Calculated properties

Task: estimate the r2SCAN+U result for the cesium cobalt oxide Cs₂CoO₃ [C2/m, monoclinic].
Answer: mean atomic volume 24 A^3/atom

Q: What does HSE06 give for LaOS [Cmce, orthorhombic]?
A: The calculated smallest valence-to-conduction band separation at the same k-point is 3.07 eV.

Task: estimate the PBE result for the scandium lead oxide Sc₃PbO [Pm-3m, cubic].
Answer: mean atomic volume 18 A^3/atom

Experimentally, SbSI (phase not stated) has a formation enthalpy of -25.4 kcal/mol (vapour pressure measurement).
Q: What does r2SCAN+D4 give for SbSI [P21/m]?
A: The formation energy is -0.3 eV/atom.

Q: What does r2SCAN+U give for the calcium molybdenum fluoride CaMoF₆ [P2₁/c, monoclinic]?
A: The ρ is 2.96 g/cm^3 and the energy relative to competing phases is -34 meV atom⁻¹.

Task: estimate the rev-vdW-DF2 result for YGe2SbSe6 [R3].
Answer: calculated monolayer Eg,dir − Eg 0.33 eV, ionisation energy of a free-standing layer 5.91 eV, vacuum level offset ΔE_vac between the two sides of an isolated layer 0.00 eV, calculated band gap increase from bulk to freestanding monolayer 0.18 eV and total magnetic moment per area of an isolated single layer 0 μB per nm²

Task: estimate the r2SCAN result for the lanthanum nickel arsenide LaNiAs [I4₁md, tetragonal].
Answer: mean atomic volume 21 A^3/atom

Task: estimate the r2SCAN result for Rb₂PH₂ [Cm, monoclinic].
Answer: ρ 2.53 g/cm^3 and atomization energy per atom 2.26 eV/atom

As measured, NaBF4 (Cmcm) has a volume of 12.11 Å³/atom (diffraction).
Task: estimate the r2SCAN result for ferruccite (NaBF₄) [Cmcm, orthorhombic].
Answer: mean atomic volume 13 A^3/atom

In the lab, RbMnAs (P4/nmm) shows a volume of 26.02 Å³/atom (diffraction).
Q: What does r2SCAN give for RbMnAs [P4/nmm]?
A: The mean atomic volume is 27 A^3/atom.

Q: What does r2SCAN give for the lithium europium niobium nitride Li₄EuNbN₄ [P2/m, monoclinic]?
A: The calculated smallest valence-to-conduction band separation at the same k-point is 0.55 eV.

Q: What does r2SCAN give for the iron rhodium arsenide FeRhAs [Pnma, orthorhombic]?
A: The mean atomic volume is 14 A^3/atom.

Task: estimate the r2SCAN result for the cesium bismuth oxide CsBiO₂ [C2/c, monoclinic].
Answer: mean atomic volume 25 A^3/atom

Task: estimate the r2SCAN result for intermetallic UAu₅ [F-43m, cubic].
Answer: ρ 16.95 g/cm^3, energy relative to competing phases 31 meV atom⁻¹, atomization energy per atom 4.04 eV/atom and DOS(EF) 0.41 per eV per atom

Task: estimate the r2SCAN+rVV10 result for the copper manganese telluride Cu₂MnTe₂ [R-3m, rhombohedral].
Answer: formation energy -0.2 eV/atom

Q: What does r2SCAN give for the calcium iridium oxide Ca₂IrO₄ [Pbam, orthorhombic]?
A: The largest site-resolved magnetic moment is 0.46 Bohr magnetons, the magnetisation μ0M is 0.00 T, the magnitude of the spin polarisation P at the Fermi energy is 0.0 % and the min(E_non-FM) − EFM is -2 meV per magnetic atom.